Calculated properties

[HSEsol] K2Au2GeSe4 [Fddd]: calculated energy gap = 2.06 eV
[r²SCAN] tetragonal Pb2ZrTiO6 [I4/m, No. 87]: calculated energy gap = 2.50 eV
[HSE06@PBE] cubic double perovskite Ba2BiTaO6: calculated energy gap = 3.86 eV [measured: Ba2BiTaO6 (R-3): band gap 3.2 eV (film, 40 nm, optical absorption)]
[PBE] 3R-CuInO2: calculated energy gap = 0.40 eV
[PBE] trigonal LaGdO2Se [P3m1, No. 156]: calculated energy gap = 1.76 eV
[PBEsol] NdMn2Si2 [I4/mmm], +1.5% uniaxial strain along [110]: calculated energy gap = 0.00 eV
[HSE06] NaCl-type AgI: calculated energy gap = 1.20 eV [measured: AgI (phase not stated): band gap 2.8 eV (298 K)]
[PBEsol] rhombohedral ordered PbS0.5Te0.5 [R-3m, No. 166], (11-20) biaxial strain, ε = +1%: calculated energy gap = 0.35 eV
[LDA] CuPt-ordered Ga2AsSb [R3m], +3% uniaxial strain along [0001], other dimensions held: calculated energy gap = 0.00 eV [measured: unstrained GaAs0.5Sb0.5 (alloy, F-43m): band gap 0.81 eV]
[PBEsol] orthorhombic ordered PdGe0.5Si0.5 [Pmn21, No. 31], (010) biaxial strain, ε = -2%: calculated energy gap = 0.00 eV
[PBE] Sc3Ga2N5 [I4/mmm]: calculated energy gap = 0.23 eV
[PBE] 3C-SiC [F-43m, No. 216]: calculated energy gap = 1.37 eV [measured: band gap 2.39 eV (3C, 298 K)]
[PBEsol] trigonal GaBNSb [P3m1, No. 156], +5.4% shear deformation between [11-20] and [1-100]: calculated energy gap = 0.00 eV
[HSE06@PBE] NaNbO3 [R3c]: calculated energy gap = 4.71 eV [measured: NaNbO3 (Pbcm): band gap 3.4 eV (photoconductivity)]
[PBE0@PBE] tetragonal Sr3ZrHf2O9 [P4/mmm, No. 123], (001) biaxial strain, ε = +1.5%: calculated energy gap = 6.00 eV
[r²SCAN] cubic Cu6FeGeS8 [F-43m, No. 216]: calculated energy gap = 0.00 eV
[r2SCAN+rVV10] AsSbSTe2 [R3m], at 2 GPa: calculated energy gap = 0.45 eV
[GW (G₀W₀@LDA)] cubic CsSnBr3: calculated energy gap = 1.15 eV
[PBE+U] trigonal MnZnOS [P3m1, No. 156], under uniaxial strain of -2.25% in the [0001] direction: calculated energy gap = 0.76 eV
[r²SCAN] NaCuSe [P4/nmm], +2% uniaxial strain along [110]: calculated energy gap = 0.54 eV
[LDA (VWN)] orthorhombic WVSiN [Pmm2, No. 25] (remark: doubtful): calculated energy gap = 0.00 eV
[HSEsol] rhombohedral Mn2NBr [R-3m, No. 166] (remark: not the ground state): calculated energy gap = 0.00 eV
[HSE06@PBE] β-Si3N4, (10-10) biaxial strain, ε = -2%: calculated energy gap = 5.93 eV [measured: unstrained Si3N4 (γ, spinel, Fd-3m): band gap 5.05 eV]
[revPBE] tetragonal Mg2PdZn [P4/mmm, No. 123], under uniaxial strain of +0.5% in the [001] direction: calculated energy gap = 0.00 eV
[PBEsol] PtNi3GeSi3 [Pm], -1% uniaxial strain along [100]: calculated energy gap = 0.00 eV
[HSE06@PBE] NaGe2N3 [Cmc21], -2.25% uniaxial strain along [010]: calculated energy gap = 3.71 eV
[PBE] trigonal HfZrNbN3 [P3m1, No. 156], (0001) biaxial strain, ε = +0.5%: calculated energy gap = 0.00 eV
[LDA] rhombohedral B2NP [R3m, No. 160], using the B2NAs cell parameters: calculated energy gap = 0.48 eV
[revPBE] Li2NF [P-6m2]: calculated energy gap = 0.00 eV
[GW (G₀W₀@PBE)] tetragonal LiTaO3 [P4/mbm, No. 127]: calculated energy gap = 3.61 eV [measured: LiTaO3 (near-stoichiometric ferroelectric LiTaO3, R3c): optical gap 4.7 eV (UV-visible-NIR absorption)]
[HSE06@PBE] MgO [Fm-3m]: calculated energy gap = 6.24 eV [measured: band gap 7.8 eV (magnesia)]
[HSE06] h-BN [P63/mmc, No. 194], under uniaxial strain of +3% in the [0001] direction: calculated energy gap = 4.97 eV [measured: unstrained BN (hexagonal, P63/mmc): band gap 5.95 eV (single crystal, direct)]